Simulation summary

We ran SevenNet-0+D3(BJ) (machine-learned potential) on SiO2 (I41/amd) (-0.8% uniaxial strain along [100]) (remark: without LO-TO splitting) and found that its highest phonon wavenumber at q = 0 (without LO–TO splitting) is 929 cm^-1. Measurements on unstrained SiO2 (rutile (stishovite), P42/mnm) find a highest zone-centre phonon of 967 cm⁻¹ (Raman scattering).

When tungsten trisulphide (WS₃) (Pm3̄m) is calculated with rev-vdW-DF2 (remark: without LO-TO splitting), the highest phonon wavenumber at q = 0 (without LO–TO splitting) is 376 cm^-1.

When B₂NP (Cmm2) is calculated with GFN1-xTB (tight binding) (remark: without LO-TO splitting), the highest phonon wavenumber at q = 0 (without LO–TO splitting) is 1184 cm^-1.

When GaAl₂Sb₃ (P3m1) ([0001] axis strained uniaxially by -1.2%) is calculated with DFT (PBE) (remark: without LO-TO splitting), the highest phonon wavenumber at q = 0 (without LO–TO splitting) is 318 cm^-1.

When Pb₃Zn₃TeS₂Se₃ (P31m) is calculated with PET-OMat-S (machine-learned potential) (remark: without LO-TO splitting), the highest phonon wavenumber at q = 0 (without LO–TO splitting) is 283 cm^-1.

We ran DFT (PBEsol) on rock-salt tin monoselenide (remark: without LO-TO splitting) and found that its highest phonon wavenumber at q = 0 (without LO–TO splitting) is 39 cm^-1.

When Ti2SSe3 (P3m1) is calculated with GFN1-xTB (tight binding) (remark: doubtful: it relaxed to a cell whose proportions differ from the given one's by over 8%; without LO-TO splitting), the highest phonon wavenumber at q = 0 (without LO–TO splitting) is 302 cm^-1.

When RuAl2 (I4/mmm) (-1.5% uniaxial strain along [100], other dimensions held) is calculated with DFT (PBEsol) (remark: without LO-TO splitting), the highest phonon wavenumber at q = 0 (without LO–TO splitting) is 458 cm^-1.

When SrSe₂ (I4/mmm) (fixed CaSe₂ cell) is calculated with DFT-LDA (remark: without LO-TO splitting), the highest phonon wavenumber at q = 0 (without LO–TO splitting) is 201 cm^-1.

When ordered Si₀.₅Ge₀.₂₅Sn₀.₂₅ (Pm) ((010) biaxial strain, ε = +3%) is calculated with GFN1-xTB (tight binding) (remark: without LO-TO splitting), the highest phonon wavenumber at q = 0 (without LO–TO splitting) is 472 cm^-1.

When chalcopyrite silver indium telluride is calculated with r2SCAN meta-GGA (remark: without LO-TO splitting), the highest phonon wavenumber at q = 0 (without LO–TO splitting) is 164 cm^-1. Experiment gives it a highest zone-centre phonon of 168 cm⁻¹ (far-infrared reflectivity).

When YSc₂N₃ (C2/m) ((001) biaxial strain, ε = +0.5%) is calculated with MACE-MPA-0+D3(BJ) (machine-learned potential) (remark: without LO-TO splitting), the highest phonon wavenumber at q = 0 (without LO–TO splitting) is 625 cm^-1.

We ran r2SCAN+D3(BJ) on AgI (Fm-3m) (remark: without LO-TO splitting) and found that its highest phonon wavenumber at q = 0 (without LO–TO splitting) is 66 cm^-1. Measurements on AgI (P63mc) find a highest zone-centre phonon of 112 cm⁻¹ (nanostructure, Raman scattering).

We ran DFT (PBE) on Pb3HgTe4 (R3m) (remark: without LO-TO splitting) and found that its highest phonon wavenumber at q = 0 (without LO–TO splitting) is 132 cm^-1.

When aluminum nitride (AlN) is calculated with RPBE+D3 (remark: without LO-TO splitting), the highest phonon wavenumber at q = 0 (without LO–TO splitting) is 723 cm^-1. As measured, AlN (F-43m) has a highest zone-centre phonon of 646 cm⁻¹ (film, infrared spectroscopic ellipsometry).

We ran DFT (PBE) on Ba₂TiSnO₆ (Pmm2) ((001) plane strained biaxially by +2%, remaining dimensions unchanged) (remark: without LO-TO splitting) and found that its highest phonon wavenumber at q = 0 (without LO–TO splitting) is 601 cm^-1.

We ran DFT (PBEsol) on InB2P2As (I-4m2) (remark: without LO-TO splitting) and found that its highest phonon wavenumber at q = 0 (without LO–TO splitting) is 667 cm^-1.

We ran PET-OMAD-S (machine-learned potential) on Ga2Al2Sb3As (R3m) (remark: without LO-TO splitting) and found that its highest phonon wavenumber at q = 0 (without LO–TO splitting) is 347 cm^-1.

When ZrSi₄C₅ (R3m) is calculated with PET-OMAD-S (machine-learned potential) (remark: without LO-TO splitting), the highest phonon wavenumber at q = 0 (without LO–TO splitting) is 880 cm^-1.

When HgCuSTe (P4̄m2) is calculated with DFT (PBE) (remark: without LO-TO splitting), the highest phonon wavenumber at q = 0 (without LO–TO splitting) is 265 cm^-1.

We ran DFT (PBEsol) on rock-salt barium telluride (Fm3̄m) (+3.6% [001] uniaxial strain, lateral dimensions fixed) (remark: without LO-TO splitting) and found that its highest phonon wavenumber at q = 0 (without LO–TO splitting) is 98 cm^-1.

When NiAsTe (Immm) is calculated with PET-OMat-S (machine-learned potential) (remark: doubtful: it relaxed to a cell whose proportions differ from the given one's by over 8%; without LO-TO splitting), the highest phonon wavenumber at q = 0 (without LO–TO splitting) is 238 cm^-1.

We ran PET-OMat-S (machine-learned potential) on LaSc₂FeO₆ (R3) (remark: without LO-TO splitting) and found that its highest phonon wavenumber at q = 0 (without LO–TO splitting) is 638 cm^-1.

When PbFCl-type BaFBr is calculated with DFT (PBE) (remark: without LO-TO splitting), the highest phonon wavenumber at q = 0 (without LO–TO splitting) is 250 cm^-1.